First-principles data

Calculations on KCdSb [#129] with r2SCAN+rVV10 yield an atomic volume of 31.4 A^3/atom.
Calculations on chalcopyrite ZnSnP2 [I-42d] with r2SCAN+rVV10 yield an atomic volume of 22.4 A^3/atom.
Calculations on In5Se5Cl [#11] with r2SCAN+rVV10 yield an atomic volume of 26.4 A^3/atom. Experiment gives it a volume of 26.20 Å³/atom (diffraction).
Calculations on Sr2CeO4 [#55] with HSE06 yield an atomic volume of 16.2 A^3/atom.
With r2SCAN+U+rVV10, we obtain for ilmenite-type ZnTiO3 an atomic volume of 10.2 A^3/atom.
With r2SCAN, we obtain for n = 3 Ruddlesden–Popper Sr4Ti3O10 an atomic volume of 12.6 A^3/atom.
With r2SCAN, we obtain for Ti2Nb3 [I4/mmm] an atomic volume of 17.8 A^3/atom.
With r2SCAN+rVV10, we obtain for Ag2HgSnSe2S2 [#5] an atomic volume of 25.7 A^3/atom.
With r2SCAN, we obtain for LiSnTe2 [C2/c] an atomic volume of 27.9 A^3/atom.
With HSE06, we obtain for AlN [Fm-3m] an atomic volume of 8.2 A^3/atom. Experiment gives AlN (P63mc) a volume of 10.43 Å³/atom (diffraction).
With r2SCAN+U+rVV10, we obtain for α-VTeO4 [P21/c] an atomic volume of 12.9 A^3/atom. In the lab, it shows a volume of 13.41 Å³/atom (diffraction).
Calculations on BaCu2As2 [#139] with r2SCAN yield an atomic volume of 20.8 A^3/atom.
With r2SCAN+rVV10, we obtain for NdThSb2 [#141] an atomic volume of 32.2 A^3/atom.
Calculations on Ca5(BO3)3F [Cm] with r2SCAN+rVV10 yield an atomic volume of 12.4 A^3/atom. As measured, it has a volume of 12.59 Å³/atom (diffraction).
With r2SCAN, we obtain for tetragonal Mn2Sb [#129] an atomic volume of 18.9 A^3/atom. Measurements on Mn2Sb (P4/nmm) find a volume of 18.17 Å³/atom (diffraction).
Calculations on double perovskite Ba2InTaO6 with r2SCAN0 yield an atomic volume of 14.1 A^3/atom.
With r2SCAN+U, we obtain for BaCoF6 [#166] an atomic volume of 13.6 A^3/atom.
With r2SCAN, we obtain for cubic LaAlO3 [#221] an atomic volume of 10.9 A^3/atom. As measured, it has a volume of 11.08 Å³/atom (diffraction).
Calculations on CeOs2Si2 [I4/mmm] with PBEsol yield an atomic volume of 16.7 A^3/atom.
Calculations on Sn3S2Br2 [#12] with r2SCAN+rVV10 yield an atomic volume of 28.3 A^3/atom.
Calculations on Y2O3 [#167] with r2SCAN yield an atomic volume of 14.6 A^3/atom. In the lab, Y2O3 (Ia-3) shows a volume of 14.91 Å³/atom (diffraction).
With HSE06+D3, we obtain for Ca3AsP2 [P-62m] an atomic volume of 23.6 A^3/atom.
Calculations on Bi2SnTe4 [#166] with HSE06+D3 yield an atomic volume of 31.9 A^3/atom.
With r2SCAN, we obtain for ScZnIn [#189] an atomic volume of 20.1 A^3/atom.